Calculated properties

Q: What does HSE06 hybrid DFT give for Cd3Zn3SeTe5 [P3m1]?
A: The calculated smallest valence-to-conduction band gap at the same k-point is 1.184 eV.

Q: What does HSE06 hybrid DFT give for wurtzite-derived Zn3MoN4?
A: The calculated smallest valence-to-conduction band gap at the same k-point is 3.556 eV.

Q: What does HSE06 hybrid DFT give for Pb6SSe3Te2 [C2/m]?
A: The calculated smallest valence-to-conduction band gap at the same k-point is 0.851 eV.

Q: What does HISS+SOC give for Bi2OS2 [Ibam] ([100], [001] shear strain component = +4.5%)?
A: The calculated smallest valence-to-conduction band gap at the same k-point is 2.083 eV.
Experiment gives Bi2OS2 (P4/nmm) an optical gap of 0.99 eV (from a Tauc plot that assumes a direct transition, at an unstated temperature, by diffuse reflectance, on a powder).

Task: estimate the WC result for In3GaAlN5 [R3m].
Answer: calculated smallest valence-to-conduction band gap at the same k-point 0.217 eV

Q: What does GLLB-SC give for Mg2Cd2SSe3 [P3m1]?
A: The calculated smallest valence-to-conduction band gap at the same k-point is 2.544 eV.

Q: What does DFT (PBEsol) give for Li3ClI2 [Imm2] (biaxial ε∥ = +1.5%, (001) plane)?
A: The calculated smallest valence-to-conduction band gap at the same k-point is 4.179 eV.

Q: What does rVV10 give for Ge2BiSbSe5 [R3m] (remark: doubtful: the gap is so narrow that the bands may be crossed or inverted)?
A: The calculated smallest valence-to-conduction band gap at the same k-point is 0.252 eV.